{"compound": "Cu3AuF8", "space_group": "C2/m, monoclinic", "method": "HSE06+D3(BJ)", "remark": "not the ground state", "net magnetic moment μ [μB/atom]": 0.2}
{"compound": "Rb2CaCdF6", "space_group": "Fm-3m", "method": "AM05", "calculated bandgap energy [eV]": 5.1}
{"compound": "TiAuIn2", "space_group": "P4/mmm, tetragonal", "method": "DFT (PBEsol)", "bulk modulus B0 [GPa]": 112}
{"compound": "TiS2", "space_group": "P42/mnm, tetragonal", "system": "at 6 gigapascals", "method": "HISS", "minimum optical phonon frequency ω_min at the Γ point (imaginary modes negative) [cm-1]": -38.18}
{"compound": "MgZnO2", "space_group": "I41/amd", "system": "-2.25% biaxial strain in the (001) plane", "method": "DFT (PBEsol)", "E_strained − E_unstrained [meV per atom]": 9.582, "mean in-plane stress σ∥ (positive = tensile) [GPa]": -6.997}
{"compound": "Cu2ScInS3Te", "space_group": "P1", "method": "vdW-DF3-opt2", "me* [m0]": 0.25}
{"compound": "Ag2CdSiS4", "space_group": "Pmn21", "method": "DFT (r2SCAN)", "remark": "without LO-TO splitting", "top zone-centre optical mode [cm-1]": 520}
{"compound": "BaSr2Al3Sn3H3", "space_group": "R3, rhombohedral", "method": "DFT (r2SCAN)", "me* [m0]": 0.30}
{"compound": "ScInSb2S6", "space_group": "R3m", "system": "+1.5% biaxial strain in the (0001) plane", "method": "rVV10", "average volume per atom [Å3/atom]": 24}
{"compound": "CaYNi2As2", "space_group": "P-3m1, trigonal", "method": "PET-OMat-S (machine-learned potential)", "formation energy [eV/atom]": -0.9}
{"compound": "InGa3P3Sb", "space_group": "R3m, rhombohedral", "system": "biaxial ε∥ = +0.5%, (0001) plane", "method": "r2SCAN+SOC", "calculated bandgap energy [eV]": 0.0}
{"compound": "PbSn2ZnS4", "space_group": "Cm, monoclinic", "method": "PET-MAD-S 1.6 (machine-learned potential)", "bulk modulus B0 [GPa]": 25}
{"compound": "Y5InN6", "space_group": "P2/m", "method": "DFT (r2SCAN)", "formation energy [eV/atom]": -1.6}
{"compound": "Fe6Co4MnNi", "space_group": "C2/m, monoclinic", "method": "rVV10", "calculated bandgap energy [eV]": 0.0}
{"compound": "Heusler MnCo2Ge", "lab value": "saturation moment per atom = 1.25 μB (polycrystal, 4.2 K, magnetisation at 70 kOe)", "method": "hybrid DFT (HSE06)", "net magnetic moment μ [μB/atom]": 1.4}
{"compound": "MgGeP2", "space_group": "I-42d", "method": "PBEsol+D3(BJ)", "average volume per atom [Å3/atom]": 21}